Crystal  Symmetry  Functional  Calculated band gap [eV]  experimental value
VLi2S2  P-3m1  DFT-HSE06  3.62  -
lacunar spinel GaV4Se8  F-43m  DFT-HSE06  0.00  band gap 0.17 eV (cubic lacunar spinel, single crystal, 300 K, infrared reflectivity)